| Crystal | Symmetry | System | Functional | Remark | Ionization potential (IP) [eV] | experiment |
|---|---|---|---|---|---|---|
| C2HfSi | R3m | (11-20)-oriented surface, t_film = 9.8 Å | HSE06@PBE | - | 4.14 | - |
| GaInS2 | R3m | isolated sheet, 2 layers thick | DFT (LDA) | doubtful | 6.36 | - |
| M'-yttrium tantalate | P2/c | (010)-oriented surface, t_film = 16.3 Å | DFT (PBEsol) | - | 7.64 | - |
| Cd2S3Te2Zn3 | R3m | (11-20)-oriented surface, t_film = 4.2 Å | DFT (PBE) | - | 5.74 | - |
| S8SnTi3 | P-3m1 | isolated sheet, 1 ML | r²SCAN+rVV10 | - | 6.43 | - |
| C2SiSn | P63mc | (10-10)-oriented surface, t_film = 5.8 Å | HSE06@PBE | - | 5.09 | - |
| C2GaV | P63mc | (11-20)-oriented surface, t_film = 8.2 Å | DFT (PBE) | - | 4.42 | - |
| AlAs3GaIn | Imm2 | (100)-oriented surface, t_film = 8.2 Å | HSE06@PBE | - | 5.35 | - |
| As2Se3 (arsenic triselenide) | P21/c | isolated sheet, 1 ML | hybrid DFT (HSE06) | - | 5.77 | - |
| β-tin nitride | P63/m | (0001)-oriented surface, t_film = 5.2 Å | DFT (PBEsol) | - | 5.69 | Sn3N4 (Fd-3m): ionisation energy = 5.9 eV (film) |
| BiSbSe2Te | - | isolated sheet | HSE06@PBE | - | 5.81 | - |
| Al3P2As | I-4m2 | (100) surface, 3.9 Å film | DFT (PBEsol) | - | 5.81 | - |
| GaAs (gallium arsenide) | - | (110)-oriented surface, t_film = 22.4 Å | DFT (PBEsol) | - | 4.91 | ionisation energy = 5.47 eV ((110) face) |
| YScO3 (yttrium scandate) | Pnma | (100)-oriented surface, t_film = 8.6 Å | DFT (PBE) | - | 5.81 | - |
| InGaSe2 | P-3m1 | sheet, 1 layer | DFT (LDA) | doubtful | 6.12 | - |
| beta-silicon nitride | P63/m | (0001)-oriented surface, t_film = 5.8 Å | DFT (r2SCAN) | - | 6.36 | - |